Cu3Pt9Al4 [Amm2]; r2SCAN meta-GGA; density 15.09 g/cm³; mean distance to the nearest neighbour 2.582 Å; lattice constant a 8.031 Å; lattice constant b 7.697 Å; lattice constant c 7.314 Å; mean distance from the Cu site to its first shell of neighbours 2.721 Å
orpiment (As2S3) [P21/c], -1% biaxial strain in the (010) plane; r²SCAN+D3(BJ); lattice constant a 4.237 Å; lattice constant b 9.653 Å; lattice constant c 12.05 Å; density 3.530 g/cm³; mean distance to the nearest neighbour 2.262 Å; shortest distance from S to its first shell of neighbours 2.247 Å; vs expt.: As2S3 (monoclinic layered orpiment, P21/c): a = 4.22, b = 9.57, c = 11.46 Å (powder XRD, on the paper's own axes); unstrained As2S3 (orpiment, P21/c): density = 3.43 g/cm³ (298 K)
BaLi2O2 [I41/amd]; MACE-MPA-0 (machine-learned potential); elastic constant C44 26.33 GPa; Poisson's ratio (Hill average) 0.297; longitudinal speed of sound in a polycrystal 4.929 km/s; transverse speed of sound in a polycrystal 2.649 km/s; elastic Debye temperature 347.5 K
indium bismuthide [P4/nmm], [110] axis strained uniaxially by +2%; HSE06 hybrid DFT (remark: doubtful: the k-mesh, or the interpolation on it, may be too coarse); density of states within about 0.2 eV of the Fermi level 0.112 states/eV per atom
TiAgGa [P63/mmc], (0001)-plane biaxial strain: +0.5%; r2SCAN meta-GGA; volume 16.4 Å³/atom
Sr2ZrO2Te2 [I4/mmm]; mBJ; hole mass (harmonic mean over directions) 0.406 m_e; median energy of the optical transitions 4.981 eV
Pd12Ag3Sn [P4/mmm]; MACE-MPA-0 (machine-learned potential); bulk modulus 129 GPa
Ca2Li2STeF2 [P4mm]; HSE06+BSE; median energy of the optical transitions 5.736 eV
LiNiC2O6 [R-3]; DFT (PBEsol); computed band gap 0.00 eV
Pb8S5Se3 [Cm], ordered Cm structure with 50% unlike-atom pairs; DFT (PBEsol); volume 26.7 Å³/atom
TiTa2Mo [Pm-3m]; r2SCAN meta-GGA; volume 17.1 Å³/atom
C14H16N2Te6 [P-1], at 4 GPa; r²SCAN+D3(BJ); volume 11.3 Å³/atom
wurtzite ZnSe [P63mc], +1.5% uniaxial strain along [11-20]; PET-MAD-S 1.6 (machine-learned potential); volume 22.9 Å³/atom; vs expt.: unstrained ZnSe (P63mc): volume = 22.39 Å³/atom (diffraction)
Ta4Ru2NiPdSn4 [I-4]; HSE06 hybrid DFT; computed smallest direct gap 1.226 eV
Fe5BGe2 [I4/mcm]; PET-OMat-S (machine-learned potential); formation energy -0.12 eV/atom
RaSr2Hg6As6 [P-31m], same cell size and shape as RaSr2Cd6As6; SCAN; density of states within about 0.4 eV of the Fermi level 0.086 states/eV per atom
AgCu2AsTe4 [I-42m]; DFT (PBEsol); formation energy 0.01 eV/atom
LaAuTe2 [Pnnm]; HSE06 hybrid DFT; computed smallest direct gap 2.177 eV
CsRbLi2Te2 [P4mm]; DFT (PBEsol); formation energy -1.07 eV/atom
Hf2NbS5Te [P3m1]; rVV10; computed band gap 0.00 eV
Ag2Ga2STe3 [Pm], ordered P1 structure with 50% unlike-atom pairs; r2SCAN meta-GGA; density 5.573 g/cm³; mean distance to the nearest neighbour 2.511 Å; lattice constant a 7.477 Å; lattice constant b 8.665 Å; lattice constant c 7.510 Å; β of the conventional cell 109.4 °
Cs6OSe2 [P-3m1]; HSE06 hybrid DFT; computed band gap 2.74 eV
Ca6SnSiO2 [P4/mmm]; SOGGA11; lowest optical phonon at the zone centre (negative if imaginary) 24.93 cm⁻¹
MgHg2S3 [Cc]; PBEsol+D3(BJ); volume 23.9 Å³/atom